DFT results

rhombohedral ordered In0.6Al0.4As in R3m, uniaxially strained by +4.5% along [0001]
functional: r2SCAN50
volume: 26 Å³ per atom

orthorhombic Cs2PdTe2 in Immm
functional: mBEEF
volume: 40 Å³ per atom

rhombohedral B7N6P in R3m
functional: PBEsol
volume: 7 Å³ per atom

Ba5SSe4 in Immm, +1.6% uniaxial strain along [010]
functional: LDA
volume: 34 Å³ per atom

monoclinic MgCu2SiOTe3 in Cm
functional: HSE06
volume: 23 Å³ per atom

cinnabar (HgS) in P3_221, uniaxially strained by -0.75% along [0001]
functional: SCAN+rVV10
volume: 25 Å³ per atom
measured: unstrained HgS (P3221): volume 23.55 Å³/atom (diffraction)

tetragonal BaMn2Bi2 in I4/mmm, under 1.5 GPa pressure
functional: PBEsol
volume: 26 Å³ per atom

tetragonal AgScTe2 in P-4m2
functional: PET-OMAD-S (machine-learned potential)
volume: 33 Å³ per atom

rhombohedral V3Mo2 in R-3m, uniaxially strained by -0.75% along [0001]
functional: PET-OMat-S (machine-learned potential)
volume: 14 Å³ per atom

orthorhombic Pb3GeS3Se in Pmmm
functional: HSEsol
volume: 25 Å³ per atom

hexagonal NaAgLiSb in P6_3mc
functional: PBEsol
volume: 21 Å³ per atom

tetragonal CaRhMnSi2 in I-4m2
functional: r2SCAN+rVV10
volume: 16 Å³ per atom

IrRhCuSi in F-43m
functional: r2SCAN-L
volume: 13 Å³ per atom

monoclinic Fe6Co3SiGe2 in C2/m
functional: PBEsol
remark: doubtful: it relaxed to a cell whose proportions differ from the given one's by over 8%
volume: 11 Å³ per atom

trigonal CsZnInCl6 in P312
functional: HSE06
volume: 32 Å³ per atom

monoclinic AgMnO2 in C2/m
functional: r2SCAN
remark: not the ground state
volume: 13 Å³ per atom